DFT results

Crystal	Space group	System	experiment	Functional	Remark	Result
Hf2Se4SnTe2	P3m1	at the lattice parameters of Hf2TiSe4Te2	-	PBEsol	-	N(E) within ~0.2 eV of E_F 0.232 states/eV per atom
WN2	Fd-3m	-	WN2 (R-3m): volume = 13.18 Å³/atom (diffraction)	LDA	-	cell volume per atom 24.8 Å³/atom
Ti4PSb3	Cmmm	-	-	PBEsol	without LO-TO splitting	highest Γ-point phonon frequency 445 1/cm
O4SiSn	Cmmm	ε_biax = -3% in the (001) plane	-	DD-r²SCANH	-	calculated direct gap E_g,dir 6.001 eV
Al2InNP2	P3m1	-	-	MN15-L	-	harmonic average of the effective mass of holes over crystal directions 0.326 mₑ
CdInN4PZn	Pc	-	-	r2SCAN	-	density 6.345 g/cm^3; average nearest-neighbor distance 1.833 Å; lattice parameter along the a axis 5.369 Å; unit-cell edge length b 5.739 Å; cell length c 8.369 Å; cell angle beta (conventional cell) 129.6 deg
Al2BGaP4	R3m	ε_biax = -2.4% in the (0001) plane	-	r2SCAN	-	E_strain 14.39 meV per atom; average in-plane stress (σ_xx + σ_yy)/2 (tensile > 0) -5.437 GPa
CsIO6Sn	P312	-	-	mBEEF	-	m_e* 0.59 mₑ